Computed values

Within DFT (r2SCAN), AgInSn (space group F-43m) (on the lattice of CuInSn) is found to have a bulk modulus of 125 GPa.
Within PET-OMAD-S (machine-learned potential), ordered CuMg<sub>0.25</sub>Cd<sub>0.75</sub>Bi (space group P-43m) (remark: without LO-TO splitting) is found to have a highest zone-center phonon of 189 cm-1.
MnFePtNi (space group P4mm) (pressurized to 12 GPa) was studied in DFT (LDA) (remark: not the ground state; doubtful: the cell's symmetry or starting geometry may have kept it from a lower structure), where its density of states within about 0.2 eV of the Fermi level equals 1.286 states/eV per atom, its mean Fermi velocity equals 2.229 10⁵ m/s, its spin polarisation near the Fermi level equals 11.71 % and its largest spin moment on one atom equals 1.988 μB.
ordered CdAl<sub>1.5</sub>Ga<sub>0.5</sub>S<sub>4</sub> (space group C2) was studied in DFT (PBEsol), where its volume equals 22.1 Å³/atom.
Within DFT (PBEsol), Ti<sub>3</sub>MoRu<sub>3</sub>Co (space group P4mm) (+3% biaxial strain parallel to (100)) is found to have a lattice constant c of 12.61 Å, a density of 8.689 g/cm³, a mean distance to the nearest neighbour of 2.632 Å, a shortest distance from Ru to its first shell of neighbours of 2.641 Å, a longest distance from Ru to its first shell of neighbours of 3.339 Å and a strain normal to the (100) plane of -2.223 %.
Within hybrid DFT (HSE06), Fe<sub>3</sub>Ru<sub>5</sub> (space group P2/m) is found to have a magnetic moment of 0.24 μB/atom.
Within DFT (r2SCAN), AgAl (space group Cmcm) is found to have a volume of 16.7 Å³/atom. Experimentally, AgAl (R-3m) has a volume of 17.18 Å³/atom (diffraction).
Within DFT (r2SCAN), TiScO<sub>3</sub> (space group Pm-3m) is found to have a lowest optical phonon at the zone centre (negative if imaginary) of -196.0 cm⁻¹.
Within DFT (LDA), Ti<sub>6</sub>MoCu (space group Pmmm) (remark: doubtful: it includes the strain energy of another functional's geometry) is found to have an energy relative to the I4/mmm order of -0.092 meV/atom.
Within hybrid DFT (HSE06), Tl<sub>2</sub>MgCl<sub>2</sub>I<sub>2</sub> (space group I4/mmm) (pressurized to 1.5 GPa) is found to have a calculated smallest direct gap of 3.841 eV, a shear modulus (Hill average) of 11.63 GPa, a Young's modulus (Hill average) of 30.75 GPa, an elastic constant C11 of 52.43 GPa, an elastic constant C12 of 23.73 GPa and an elastic constant C13 of 15.00 GPa.
Within DFT (LDA), Au6InSn (space group P-6m2) is found to have a reflectance at 589 nm of 64.07 %, a refractive index at 589 nm of 1.887, an extinction coefficient at 589 nm of 3.559, a refractive index at 193 nm of 1.417 and an extinction coefficient at 193 nm of 1.851.
Within DFT (PBEsol), Rb<sub>6</sub>H<sub>4</sub>ClF (space group C2/m) is found to have a bulk modulus of 14 GPa.
rock-salt VN (space group Fm-3m) (pressurized to 12 GPa) was studied in rSCAN, where its density of states within about 0.2 eV of the Fermi level equals 0.764 states/eV per atom and its mean Fermi velocity equals 4.679 10⁵ m/s.
Within PET-OMAD-S (machine-learned potential), Nb6Re (space group R-3) (remark: without LO-TO splitting) is found to have a highest zone-center phonon of 205 cm-1.
Cu<sub>2</sub>HgPbS<sub>2</sub>Se<sub>2</sub> (space group Fmm2) was studied in DFT (r2SCAN), where its density equals 6.589 g/cm³, its mean distance to the nearest neighbour equals 2.404 Å, its lattice constant a equals 8.123 Å, its lattice constant b equals 8.174 Å, its lattice constant c equals 11.49 Å and its mean distance from the Pb site to its 4 nearest neighbours equals 2.667 Å.
InGaB2Sb4 (space group P1) was studied in MACE-MPA-0 (machine-learned potential), where its volume equals 24.7 Å³/atom.
Within DFT (r2SCAN), B<sub>5</sub>P<sub>3</sub>As<sub>2</sub> (space group C2) (remark: doubtful) is found to have an electron effective mass of 0.29 m_e.
Within DFT (PBEsol), Ba3Sc2Bi4 (space group C2/m) is found to have a volume of 37.5 Å³/atom.
Within MACE-MPA-0 (machine-learned potential), Zn<sub>3</sub>In<sub>2</sub>Se<sub>6</sub> (space group R3) (under uniaxial strain of +2.25% in the [11-20] direction) is found to have an energy relative to the unstrained cell of 2.185 meV/atom and a uniaxial stress, positive in tension of 1.169 GPa.
YCr2AlO6 (space group R3) was studied in DFT (r2SCAN) (remark: doubtful), where its electron effective mass equals 1.83 m_e.
Within MACE-MPA-0 (machine-learned potential), ScTa<sub>3</sub>B<sub>4</sub> (space group Pmm2) is found to have a volume of 11.6 Å³/atom.
Within rev-vdW-DF2, ordered In<sub>0.5</sub>Al<sub>0.5</sub>S<sub>0.25</sub>Te<sub>0.75</sub> (space group P3m1) (+1% biaxial strain parallel to (0001)) is found to have a volume of 31.8 Å³/atom.
Within DFT (PBEsol), CaCrRh2 (space group P4/mmm) (at 12 GPa) is found to have a lattice constant a of 2.865 Å, a lattice constant c of 7.132 Å, a density of 8.447 g/cm³, a mean distance to the nearest neighbour of 2.589 Å, a shortest distance from Cr to its first shell of neighbours of 2.497 Å and a longest distance from Cr to its first shell of neighbours of 2.497 Å.
Within DFT (r2SCAN), Pb2NbIrO6 (space group Fm-3m) is found to have a bulk modulus of 200 GPa.
Within DFT (PBEsol), ordered ZnSiP<sub>0.5</sub>SbAs<sub>0.5</sub> (space group C2) (+1.5% biaxial strain parallel to (001)) is found to have a volume of 23.8 Å³/atom.
C<sub>20</sub>H<sub>12</sub>Cl<sub>2</sub>N<sub>4</sub>O<sub>4</sub> (space group Cc) was studied in rVV10, where its density equals 1.666 g/cm³, its mean distance to the nearest neighbour equals 1.202 Å, its lattice constant a equals 10.62 Å, its lattice constant b equals 9.313 Å, its lattice constant c equals 18.07 Å and its β of the conventional cell equals 98.60 °. In experiments on C20H12Cl2N4O4 (Cc), a = 11.26, b = 9.261, c = 18.389 Å (single crystal, 293 K, single-crystal diffraction, on the paper's own axes).
Within EAM (force field), TaCo6Cu (space group P4/mmm) (+2% uniaxial strain along [001]) is found to have an energy relative to the unstrained cell of 1.594 meV/atom and a uniaxial stress, positive in tension of 2.190 GPa.
Within DFT (r2SCAN), MnNi<sub>2</sub> (space group P2<sub>1</sub>/m) (under uniaxial strain of -3% in the [100] direction) is found to have a volume of 11.2 Å³/atom.
Within r2SCAN+D3(BJ), GaAlSe<sub>3</sub> (space group Cmc2<sub>1</sub>) is found to have a formation energy of -0.83 eV/atom.
Within hybrid DFT (HSE06), Li<sub>2</sub>HgGeS<sub>2</sub>Se<sub>2</sub> (space group Fmm2) is found to have a calculated band gap of 2.14 eV.
PbSn<sub>2</sub>ZnS<sub>4</sub> (space group P2/m) (with the lattice vectors of PbSn<sub>2</sub>ZnSe<sub>4</sub>) was studied in DFT (r2SCAN), where its mean distance to the nearest neighbour equals 2.729 Å and its mean distance from the S site to its 6 nearest neighbours equals 2.968 Å.
Within DFT (PBEsol), Co6BGa2 (space group P-62m) (spins alternating (0001) planes) is found to have a magnetic moment of 0.00 μB/atom.